CaNiH3 (Pm-3m): calculated and measured properties

Lattice constant a: calculated: GGA-PBEsol 3.479 Å | expt.: 3.551 Å (diffraction)
Volume: calculated: revTPSS 8.66 Å³/atom; MACE-MPA-0 (machine-learned potential) 8.876 Å³/atom; SCAN 8.541 Å³/atom; LDA 8.161 Å³/atom; SevenNet-l3i5 (machine-learned potential) 8.777 Å³/atom; revPBE 8.978 Å³/atom; GGA-PBEsol 8.42 Å³/atom; GGA-PBE 8.757 Å³/atom; r²SCAN 8.57 Å³/atom; r2SCAN+rVV10 8.49 Å³/atom | expt.: 8.96 Å³/atom (diffraction)